LaOsSi₃ (space group I4mm) by SCAN -> volume 18 Å³/atom
AlGaIn₂Se₄ (space group C2) by r²SCAN+rVV10 -> volume 26 Å³/atom
PtNO2F6 (space group Cmmm), at 1 GPa by r²SCAN+D3(BJ) -> volume 12 Å³/atom
As₃Ga₂In (space group Cmc2₁) by PET-MAD-S 1.6 (machine-learned potential) -> volume 25 Å³/atom
GaNbO₄ (space group C2/m) by SevenNet-l3i5 (machine-learned potential) -> volume 13 Å³/atom [experiment: GaNbO4 (C2): volume 12.59 Å³/atom (diffraction)]
AuNi₅ (space group P4/mmm) by MACE-MPA-0 (machine-learned potential) -> volume 12 Å³/atom
BiCd₃ClI₂ (space group Pm) by r²SCAN -> volume 39 Å³/atom
Ga₂GeSe (space group I-42d) by HSEsol+SOC -> volume 23 Å³/atom
rhombohedral LaAlO3 (space group R-3c) by r²SCAN+D3(BJ) -> volume 11 Å³/atom [experiment: volume 11.05 Å³/atom (diffraction)]
CSi (space group Imm2), at 16 GPa by vdW-DF-cx -> volume 11 Å³/atom [experiment: CSi (27-layer polytype, R3m) at ambient pressure: volume 10.34 Å³/atom (diffraction)]
S₂Sn (space group Pna2₁) by PBEsol+D3(BJ) (remark: doubtful: it relaxed to a cell whose proportions differ from the given one's by over 8%) -> volume 24 Å³/atom
CuGaZn₂ (space group P6₃/mmc) by HSE06 -> volume 15 Å³/atom